Computed values

Hf2RuAl3 in P63/mmc by rSCAN -> volume 16.6 Å³ per atom
Nb3V3Ge2Si in #189, spin-unpolarized by r2SCAN -> volume 15.1 Å³ per atom
SnSi3C2Ge2 in #8, at 6 gigapascals by r2SCAN -> volume 15.2 Å³ per atom
intermetallic Ti7Ni in #139 by LDA -> volume 14.9 Å³ per atom
C7H5IO2 in P21, at 1.5 GPa by rVV10 -> volume 10.8 Å³ per atom; vs experiment: C7H5IO2 (P21) at ambient pressure: volume = 11.98 Å³/atom (153 K, diffraction)
MgZn4Se2Te3 in R3m, +2% uniaxial strain along [11-20] by r2SCAN -> volume 27.3 Å³ per atom
titanium zirconium selenide (Ti4ZrSe10) in #164 by rev-vdW-DF2 -> volume 22.1 Å³ per atom
molybdenum diarsenide in #36, -1% (001) biaxial strain by r2SCAN-L -> volume 17.1 Å³ per atom; vs experiment: unstrained MoAs2 (C2): volume = 16.77 Å³/atom (diffraction)
gallium aluminum nitride (Ga2AlN3) in #22 by PBEsol -> volume 11.1 Å³ per atom
niobium selenide (Nb2Se) in #129 by r2SCAN+D3(BJ) -> volume 18.8 Å³ per atom; vs experiment: Nb2Se (C2/m): volume = 18.51 Å³/atom (diffraction)
Ge in R-3m by SevenNet-0 (machine-learned potential) -> volume 19.5 Å³ per atom; vs experiment: Ge (Fd-3m): volume = 22.64 Å³/atom (298 K, diffraction)
HfPd7 in Fm-3m, at 4.5 GPa by r2SCAN -> volume 15.1 Å³ per atom
intermetallic Re7Fe in #225 by PBEsol -> volume 14.1 Å³ per atom
KCdCO3H in #187 by SevenNet-0+D3(BJ) (machine-learned potential) -> volume 13.9 Å³ per atom
Pb3O4 in Pbam, -0.5% uniaxial strain along [100] by HSE06 -> volume 17.4 Å³ per atom; vs experiment: unstrained Pb3O4 (P42/mbc): volume = 18.20 Å³/atom (293 K, diffraction)
molybdenum vanadium sulfide (Mo3VS8) in #194 by r2SCAN+rVV10 -> volume 17.7 Å³ per atom
Al2TeO6 in #162, -3% (11-20) biaxial strain by r2SCAN -> volume 8.9 Å³ per atom
Ti2VNi3 in R-3m, -2% uniaxial strain along [1-100] by PBEsol -> volume 12.5 Å³ per atom
kesterite copper zinc tin selenide by PBEsol+D3(BJ) -> volume 22.7 Å³ per atom; vs experiment: Cu2ZnSnSe4 (I-42m): volume = 22.93 Å³/atom (diffraction)
HgPb2Se2Te in #8 by optPBE-vdW -> volume 32.0 Å³ per atom
intermetallic Ti5VAg8 in #65, +2.4% (001) biaxial strain by PBEsol (remark: not the ground state) -> volume 16.8 Å³ per atom
intermetallic CoPb in #12 by r2SCAN -> volume 17.8 Å³ per atom
barium lutetium ruthenium oxide (Ba2LuRuO6) in #225, initial space group P-1 by MACE-MPA-0 (machine-learned potential) (remark: not the ground state) -> volume 14.6 Å³ per atom; vs experiment: volume = 14.15 Å³/atom (diffraction)
HfZnGa2 in P4/mmm by PBEsol -> volume 16.1 Å³ per atom